First-principles data

## Zn3Al2Si3N8 (Pm)
OFR2 results
density of states within about 0.4 eV of the Fermi level: 0.118 states/eV per atom

## Sr3Pt7Au2 (C2/m), neutral Pt-on-Au antisite, 36-atom cell
vdW-DF3-opt1 results
density of states within about 0.4 eV of the Fermi level: 0.535 states/eV per atom

## HgZn6S5Se2 (Cm), arsenic atom occupying a sulfur lattice site (As_S) (site 1 of 5), 1 in every 15 substituted
HSE results
calculated widest gap near the Fermi level: 1.112 eV
calculated gap between filled and empty levels: 0.000 eV

## D0c Pt3Al, silicon atom occupying an aluminum lattice site (Si_Al), 1 in every 8 substituted
optB88-vdW results
density of states within about 0.4 eV of the Fermi level: 0.489 states/eV per atom

## Sr4BiTe3 (Pm-3m), iodine atom occupying a tellurium lattice site (I_Te), 1 in every 12 substituted
TM results
density of states within about 0.4 eV of the Fermi level: 0.495 states/eV per atom

## Ti2MoGe2Si4 (C222)
GGA-PBEsol results
density of states within about 0.2 eV of the Fermi level: 0.301 states/eV per atom
shear modulus (Hill average): 133.6 GPa
Young's modulus (Hill average): 315.5 GPa
Poisson's ratio (Hill average): 0.181
longitudinal speed of sound in a polycrystal: 7.638 km/s
transverse speed of sound in a polycrystal: 4.769 km/s

## Sr3Bi2 (P-3m1), (11-20) surface, 11.2 Å film
r²SCAN results
calculated band gap: 0.5 eV

## CuBiSeTe (R-3m)
r2SCAN+D3(BJ) results
mean electron effective mass: 0.12 electron masses

## AuCuSi (F-43m), neutral gold vacancy (V_Au), 24-atom simulation cell, with respect to the elemental phases
GGA-PBEsol results
remark: doubtful: the cell's symmetry or starting geometry may have kept it from a lower structure
formation energy: 1.4 eV

## USbAsO6 (Cm), atomically thin sheet, 1 layer thick
HISS results
remark: doubtful
ionization potential: 7.4 eV

## L12 TiCo3 (Pm-3m)
PBEsol+SOC results
density of states within about 0.4 eV of the Fermi level: 1.221 states/eV per atom
largest spin moment on one atom: 1.040 μB
largest orbital moment on one atom, in size: 0.057 μB

## Ti2CrCo (Fm-3m), neutral chromium-on-cobalt antisite defect (Cr_Co), cell size N_atoms = 32
GGA-PBEsol results
mean outward shift of the defect site's first shell of neighbours: 0.026 Å
largest shift of a host atom: 0.026 Å

## Mg2PdAu6(010) surface (C2/m), t_film = 5.9 Å
GGA-PBEsol results
surface energy: 1.3 J/m²

## Na2TiF6 (P-31m), neutral sodium vacancy (V_Na), cell size N_atoms = 27
r2SCAN+D3(BJ) results
net spin moment of the cell: 1 μB
largest spin moment on one atom: 0.168 μB

## Pd3ZnIn2(101) surface (P4/mmm), t_film = 9.0 Å
r²SCAN results
work function: 4.3 eV

## ScRu2Ga2(100) surface (P4/mbm), t_film = 10.6 Å
r²SCAN results
calculated band gap: 0.0 eV

## Hf5TaRu6 (Immm)
vdW-DF-cx results
density of states within about 0.4 eV of the Fermi level: 0.487 states/eV per atom

## LaCoN3 (C2/m), neutral fluorine interstitial defect (F_i), cell size N_atoms = 30
PBEsol+DMFT results
largest lasting moment of a d shell in the paramagnet: 0.268 μB
largest instantaneous moment of a d shell: 1.408 μB

## MgHg4Te5 (R3m), neutral magnesium vacancy (V_Mg), cell size N_atoms = 40
r²SCAN results
mean outward shift of the defect site's first shell of neighbours: -0.205 Å
largest shift of a host atom: 0.345 Å

## Sc4Ag2CuAl (R-3m), neutral copper-on-aluminum antisite defect (Cu_Al), 32-atom simulation cell, with respect to the elemental phases
GGA-PBEsol results
formation energy: 0.6 eV

## Zr5CuSb3 (P63/mcm), neutral copper vacancy (V_Cu), 36-atom simulation cell, with respect to the elemental phases
GGA-PBEsol results
formation energy: 0.9 eV

## TlHgCl3(001) surface (Pnma), t_film = 13.9 Å
HSE results
calculated smallest direct gap: 3.839 eV
lab value: bulk TlHgCl3 (Pnma): band gap 2.74 eV (single crystal, 292 K, optical absorption edge)

## ZnCdIn2Ga2Se4Te4 (C2)
MS0 results
remark: doubtful: it includes the strain energy of another functional's geometry
formation energy: -0.5 eV per atom

## Ca2Pd2Ga(010) surface (C2/c), t_film = 8.5 Å
HSE results
work function: 3.2 eV